WCu4 (I4/mmm) by optB88-vdW => calculated electronic band gap 0.00 eV
L11 PtCu (R-3m), at 6 GPa by TM => calculated electronic band gap 0.00 eV
Al4PAs3 (Amm2), under an applied pressure of 6 GPa by hybrid DFT (HSE06) => calculated electronic band gap 1.85 eV
indium tungsten oxide (In6WO12) (R-3), -2.4% [0001] uniaxial strain by PBE0 => calculated electronic band gap 4.52 eV
bcc V by GW (G0W0 from PBEsol) => calculated electronic band gap 0.00 eV [experiment: band gap 0 eV (a metal, no gap)]
Ta2GeSi3 (C2) by DFT (r2SCAN) => calculated electronic band gap 0.00 eV [experiment: TaGe0.5Si1.5 (alloy): band gap 0 eV (metallic, no gap)]
LaSeAt (R-3m) by HSE06+D3(BJ) => calculated electronic band gap 2.93 eV
magnesium zinc oxide (MgZnO2) (R3m) by ωB97X => calculated electronic band gap 8.37 eV [experiment: MgZnO2 (alloy, P63mc): band gap 4.5 eV (film)]